DFT results

Q: What does DFT-PBE give for Ba2F2ClI in P4mm (+1% uniaxial strain along [110])?
A: The calculated E_g^dir is 4.516 eV.

Q: What does HSE06@PBE give for CdZn2O3 in Imm2?
A: The calculated E_g^dir is 1.743 eV.

Q: What does PBE0@PBE give for alpha-sodium metaaluminate (+1% uniaxial strain along [1-100], other dimensions held)?
A: The calculated E_g^dir is 7.084 eV.

Task: estimate the HSEsol result for Ti2N2O in Cmc2_1, No. 36 (-4.5% uniaxial strain along [100]).
Answer: calculated E_g^dir 3.180 eV

Q: What does DFT-PBE give for LaSnAlTiO6 in F-43m, No. 216?
A: The calculated E_g^dir is 2.128 eV.

Task: estimate the DFT-PBE result for SiO2 in Pna21 (-3% uniaxial strain along [001]).
Answer: calculated E_g^dir 5.718 eV
When unstrained SiO2 (P42/mnm) is measured, the optical gap is 8.75 eV (single crystal, 290 K, optical absorption threshold).

Q: What does HSE06@PBE give for ordered In0.75Ga0.25Te0.25Se0.75 in P3m1, No. 156 (at 2 GPa)?
A: The calculated E_g^dir is 0.726 eV.

Q: What does rSCAN give for Na6O2BrI in P4/mmm (+1% biaxial strain in the (100) plane)?
A: The calculated E_g^dir is 2.391 eV.

Q: What does revPBE give for cubic PbTiO3 in Pm-3m (started as Pm-3m)?
A: The calculated E_g^dir is 1.689 eV.

Q: What does DFT (LDA) give for zincblende carborundum (-1.2% uniaxial strain along [001])?
A: The calculated E_g^dir is 4.493 eV.
Measurements on unstrained SiC (cubic, F-43m) find a smallest direct gap of 6.0 eV (300 K).

Task: estimate the LAK result for SnHf3O8 in Immm, No. 71.
Answer: calculated E_g^dir 3.634 eV

Q: What does DFT-PBEsol give for HfSn3O8 in Pmmm, No. 47 (+1.5% biaxial strain in the (010) plane)?
A: The calculated E_g^dir is 1.315 eV.

Q: What does HSE06+D3(BJ)-ATM give for ordered YSc0.5Ga0.5N2 in R-3m, No. 166 (on the lattice of Y2ScInN4)?
A: The calculated E_g^dir is 2.556 eV.

Task: estimate the PBE0@PBE result for Cd2SnMgS4 in Pmm2, No. 25.
Answer: calculated E_g^dir 3.165 eV

Q: What does HSE06@PBE give for ordered GaSb0.5As0.5 in P-4m2, No. 115 (+1.12% shear strain between [100] and [001])?
A: The calculated E_g^dir is 0.878 eV.
Experiment gives unstrained GaSb0.5As0.5 (alloy, F-43m) a band gap of 0.81 eV.

Task: estimate the HSE06@PBE result for SnGeO4 in P-421m (+4.5% shear strain between [001] and [110]).
Answer: calculated E_g^dir 2.771 eV

Q: What does hybrid DFT (HSE06) give for K2CuSb in Cmcm?
A: The calculated E_g^dir is 2.042 eV.

Q: What does DFT-PBEsol give for ordered Cs0.5Li1.5O in P-3m1, No. 164?
A: The calculated E_g^dir is 2.035 eV.

Q: What does PBE+D3(BJ) give for Ag2HgI4 (silver tetraiodomercurate(II)) in I-4, No. 82 (-1.2% biaxial strain in the (001) plane)?
A: The calculated E_g^dir is 1.227 eV.
As measured, Ag2HgI4 (I-4) has a band gap of 2.45 eV (nanostructure, diffuse reflectance).

Task: estimate the DFT (LDA) result for ordered Zn0.5Cd0.5Te in P-4m2, No. 115.
Answer: calculated E_g^dir 0.871 eV

Q: What does GW (G0W0@PBE) give for ordered Sn0.5Si0.5O2 in F-43m, No. 216 (on the lattice of TiSiO4)?
A: The calculated E_g^dir is 6.795 eV.

Q: What does DFT-PBEsol give for HfO2 (hafnium dioxide) in P4_2/nmc, No. 137?
A: The calculated E_g^dir is 4.734 eV.
Experiment gives HfO2 (phase not stated) a smallest direct gap of 5.9 eV.

Q: What does DFT-PBE give for ZrSn3S8 in R-3m (+3% biaxial strain in the (0001) plane, other dimensions held)?
A: The calculated E_g^dir is 0.623 eV.

Task: estimate the hybrid DFT (HSE06) result for La2Zn3Sb4 in P-43m (at 1 GPa).
Answer: calculated E_g^dir 1.496 eV

Task: estimate the HSE06@PBE result for ordered Sn0.25Si0.75O2 in C2/m, No. 12.
Answer: calculated E_g^dir 5.019 eV

Q: What does rev-vdW-DF2 give for Mg3H4O5 in P-3m1, No. 164 (+2% uniaxial strain along [1-100])?
A: The calculated E_g^dir is 3.811 eV.

Q: What does revPBE give for ordered Sc0.5In0.5N in R-3m, No. 166 (-3% uniaxial strain along [0001])?
A: The calculated E_g^dir is 2.658 eV.

Task: estimate the GW (G0W0@PBE) result for RbSr2AsI2 in P-6m2.
Answer: calculated E_g^dir 1.588 eV

Task: estimate the hybrid DFT (HSE06) result for ScInAlN3 in P3m1, No. 156 (-3% uniaxial strain along [1-100]).
Answer: calculated E_g^dir 3.370 eV

Q: What does DFT (r2SCAN) give for glaserite-type K1.5Na0.5CrO4?
A: The calculated E_g^dir is 3.265 eV.

Q: What does DFT (r2SCAN) give for LaH3 in Fm-3m (-0.5% uniaxial strain along [110]) (remark: doubtful: the gap is so narrow that the bands may be crossed or inverted)?
A: The calculated E_g^dir is 0.233 eV.
When unstrained LaH3 (Fm-3m) is measured, the optical gap is 1.87 eV.

Q: What does PBE+D3(BJ) give for NaCl-type rubidium chloride?
A: The calculated E_g^dir is 4.998 eV.
As measured, it has a band gap of 8.5 eV.